Calculated properties

According to r2SCAN+rVV10 shifted to the HSE06 gap, BiF3 in Imm2 has a real part of the refractive index for E ∥ a at 589 nm of 1.86, a refractive index n along [010] at λ = 589 nm of 1.83 and a n (E ∥ c, λ = 589 nm) of 1.79. Measurements on BiF3 (cubic, Fm-3m) find a refractive index of 1.74 (at 589 nm).
At the r2SCAN+U level, SrCrF<sub>4</sub> in I4/mcm shows an n-type DOS effective mass of 1.2 m0, a conduction-band effective DOS at 300 K of 3.4e+19 cm^-3, an energy separation to the next conduction band of the same spin of 0.22 eV, an energy separation to the opposite-spin conduction band minimum of 0.05 eV, a m<sub>h</sub> of 29 m0 and a hole density-of-states effective mass of 17 m0.
At the r2SCAN+U+rVV10 level, Rb<sub>3</sub>K<sub>3</sub>CrBr<sub>8</sub> in C2/m shows a spin splitting between the valence band edges of 1.69 eV and a spin splitting between the conduction band edges of 1.54 eV.
At the r²SCAN level, LaScNi<sub>2</sub>Sn<sub>2</sub> in P-3m1 shows a modulus of the scandium nuclear quadrupole coupling e²Qq/h of 7.96 MHz, a frequency of the uppermost Sc NQR line of 1.70 MHz, a principal component of the electric field gradient at the nickel site of 2.57 ×10²¹ V/m², a nickel electric field gradient (EFG) asymmetry parameter of 0.00, a modulus of the nickel nuclear quadrupole coupling e²Qq/h of 10.1 MHz and a frequency of the uppermost Ni NQR line of 5.03 MHz.
At the r²SCAN level, BaCa<sub>4</sub>Mg in P4/mmm shows an interband part of Im ε(ω) at a photon energy of 3 eV of 3.3 and an interband part of Im ε(ω) at a photon energy of 5 eV of 3.0.
At the r²SCAN level, In6Sn2Bi in C2/c shows a ρλ along the worst axis of 21.4 ×10⁻¹⁶ Ω m².
According to r²SCAN, HfTiInN in P-3m1 has a shear modulus of 100 GPa, a Young modulus of 246 GPa, a Poisson's ratio ν of 0.23, a ρ of 9.46 g/cm3, a bulk modulus of 151 GPa and a universal anisotropy index A^U of 0.02.
According to r2SCAN+U, K<sub>3</sub>Ti<sub>8</sub>O<sub>17</sub> in Cm has an effective density of states in the valence band at 300 K of 5e+20 cm^-3 and a VB1–VB2 splitting in the spin channel of the VBM of 2.91 eV.
At the r²SCAN level, Pd<sub>8</sub>Al<sub>2</sub>S in C2/m shows a Re(ε) at 633 nm of -0.47 and an imaginary part of the dielectric constant at a wavelength of 633 nm of 19.
At the HSE06 level, Sr<sub>5</sub>Cr<sub>2</sub>N<sub>6</sub> in C2/c shows a computed direct gap E<sub>g</sub>^dir of 1.43 eV.
According to r2SCAN+rVV10, VMoTe<sub>4</sub> in P-6m2 has a bandgap pressure coefficient α<sub>P</sub> of -37.7 meV/GPa, a computed band-gap deformation potential dE_g/d ln V of 1.17 eV, a computed direct band gap deformation potential ∂E<sub>g</sub>,dir/∂ln V of -1.15 eV, a logarithmic volume derivative of the magnetic moment of 0.61 and a bulk modulus of 31.2 GPa.
According to r²SCAN, LiTbO<sub>2</sub> in Pnma has a splitting of the top two valence bands of 0.00 eV.
At the r²SCAN level, Hf<sub>3</sub>Ti<sub>2</sub>Pt<sub>3</sub> in P6<sub>3</sub>/mcm shows an average atomic basin volume of hafnium from Bader analysis of 15.5 Å³, an average atomic basin volume of titanium from Bader analysis of 10.1 Å³ and an average atomic basin volume of platinum from Bader analysis of 25.7 Å³.
At the r²SCAN level, MgNbZn<sub>6</sub> in P4/mmm shows a mean atomic volume of 15 Å³/atom.
According to r²SCAN, ordered CaMg<sub>0.5</sub>Zn<sub>1.5</sub>Si<sub>2</sub> in P-4m2 has an unscreened free-electron (Drude) plasma energy of 4.63 eV, a minimum Drude plasma frequency over polarization directions of 1.65 eV, an energy of the lowest-lying plasmon of 14.14 eV, an absorptance averaged over the solar spectrum in the opaque limit of 47 %, a luminous transmittance of a 10 nm thick film of 22 % and a width of the hyperbolic region of 0.50 eV.
According to r²SCAN, Y<sub>3</sub>Zn in Immm has an abs. cross section per particle volume (small sphere in water, 400–700 nm) of 19 μm²/μm³ and an abs. cross section per particle volume (small sphere in water, 700–1350 nm) of 7.4 μm²/μm³.
At the r²SCAN level, CrMn3As4 in P2/m (remark: metallic, and in good metals electrons carry most of the heat) shows a B/G ratio of 1.39, a longitudinal acoustic velocity of 4.53 km s⁻¹, a v<sub>t</sub> of 2.75 km s⁻¹, an average sound velocity of 3.03 km s⁻¹, a Debye temperature T<sub>D</sub> of 349 K and a minimum lattice contribution to the thermal conductivity of 0.83 W/m·K.
At the r²SCAN level, LaNiAuGa<sub>2</sub> in P4/nmm shows a R at λ = 450 nm of 47 %, a R at λ = 550 nm of 57 %, a R at λ = 633 nm of 61 % and a R at λ = 650 nm of 61 %.
At the r²SCAN level, Zr<sub>2</sub>AlSn<sub>3</sub> in Amm2 shows a mean atomic volume of 22 Å³/atom.
At the r2SCAN+rVV10 level, Ba2OBrF in P3m1 shows a basal-plane hole effective mass of 5.4 m0 and a hole effective mass along c of 18 m0.
At the HSE06 level, Fe<sub>3</sub>Pd<sub>3</sub>Pt<sub>2</sub> in Pmmm shows a computed bandgap energy of 0.0 eV.
According to r²SCAN, Ba<sub>2</sub>YCu<sub>5</sub>S<sub>6</sub> in C2/m has a m<sub>h</sub>* along b of 0.50 m0, a hole effective mass m<sub>h</sub>* at 9° from the (001) normal of 1.6 m0 and a m<sub>h</sub>* (9° from a) of 3.4 m0.
At the r2SCAN+rVV10 level, C<sub>16</sub>H<sub>8</sub>Cl<sub>2</sub>N<sub>2</sub>O<sub>2</sub>S<sub>2</sub> in P-1 shows a C 2p electron count per atom (filled states) of 2.5, a normalized first moment of the occupied C 2p projected density of states about the VBM of -6.06 eV, a H 1s electron count per atom (filled states) of 0.6, a normalized first moment of the occupied H 1s projected density of states about the VBM of -7.23 eV, an O 2p electron count per atom (filled states) of 4.6 and a normalized first moment of the occupied O 2p projected density of states about the VBM of -4.62 eV.
At the r²SCAN level, KGd(CO3)F2 in Fddd shows a mean atomic volume of 13 Å³/atom. Experimentally, it has a volume of 13.38 Å³/atom (diffraction).